DFT results

Calculations on tetragonal SnSb₄O₁₂ (space group I4/mmm) with r²SCAN yield a strongest infrared line of 725 cm-1, a strongest infrared line's intensity of 3639 km/mol, a total infrared intensity of 13795 km/mol and a highest polar longitudinal frequency of 892 cm-1.
Calculations on electrons in the conduction band of tetragonal HgCuAgSiS₄ (space group I4̄) with HSE06 + SOC yield a Seebeck coefficient at 300 K (doping 1e+18 per cm³) of -296 μV/K, a Seebeck coefficient at 300 K (doping 1e+19 per cm³) of -124 μV/K and a Seebeck coefficient at 300 K (doping 1e+20 per cm³) of -35 μV/K.
With r²SCAN+U, we obtain for beta-RbMnCl₃·2H₂O a volume of 16.2 Å³ per atom. When it is measured, the volume is 16.31 Å³/atom (diffraction).
Calculations on Y3TaO7 (space group C2221) with r²SCAN yield a compliances at 0 K (S11) of 7.20 1/TPa, a compliances at 0 K (S22) of 4.09 1/TPa, a compliances at 0 K (S33) of 4.22 1/TPa, a compliances at 0 K (S12) of -1.09 1/TPa, a compliances at 0 K (S13) of -2.06 1/TPa and a compliances at 0 K (S23) of -1.02 1/TPa.
With HSE06 + SOC, we obtain for tetragonal ZnNaP (space group P4/nmm) a undoped conductivity over relaxation time (900 K) of 0.00022 ×10¹⁸ per Ω m s.
Calculations on rhombohedral IrNi₂MgO₆ (space group R3) (at T = 300 K) with r²SCAN+U yield a lattice thermal conductivity (a) of 11 W/(m K), a lattice thermal conductivity (b) of 11 W/(m K) and a lattice thermal conductivity (c) of 11 W/(m K).
Calculations on Ca2CuZn2P3 (space group P63/mmc) with r²SCAN yield a rms displacement along one axis at 0 K (Ca) of 0.051 Å, a rms displacement along one axis at 0 K (Cu) of 0.045 Å, a rms displacement along one axis at 0 K (Zn) of 0.047 Å and a rms displacement along one axis at 0 K (P) of 0.049 Å.
With HSE06 + SOC, we obtain for hexagonal Al₂Pt₃Sr (space group P6/mmm) a undoped conductivity over relaxation time (300 K) of 590 ×10¹⁸ per Ω m s, a undoped conductivity over relaxation time (600 K) of 610 ×10¹⁸ per Ω m s and a undoped conductivity over relaxation time (900 K) of 620 ×10¹⁸ per Ω m s.
Calculations on tetragonal V₈N (space group P4₂/mnm) with r²SCAN (remark: without LO-TO splitting) yield a top optical phonon of 722 cm⁻¹.
With r²SCAN, we obtain for triclinic TaBiO₄ a rms displacement along one axis at 0 K (Bi) of 0.033 Å, a rms displacement along one axis at 0 K (Ta) of 0.027 Å and a rms displacement along one axis at 0 K (O) of 0.059 Å.
With r²SCAN + SOC, we obtain for monoclinic CdBiSe₂I (space group C2/m) (remark: The undoped crystal's own electrons and holes change the coefficient by 10 μV/K or more up to 10¹⁸ per cm³ at 900 K, and the second set's often at heavier doping and lower temperature too. Those values hang on the gap, and on giving electrons and holes the same relaxation time. r2SCAN usually makes a gap too narrow. HSE06 gives these bands a gap of 1.58 eV) a undoped conductivity over relaxation time (600 K) of 4e-05 ×10¹⁸ per Ω m s and a undoped conductivity over relaxation time (900 K) of 0.0046 ×10¹⁸ per Ω m s.
With r²SCAN, we obtain for orthorhombic TeSO₄ (space group Ima2) a powder d of 3.76 pm/V, a largest d with pump and harmonic polarised alike of 5.37 pm/V and a Miller ratio of 0.130 pm/V.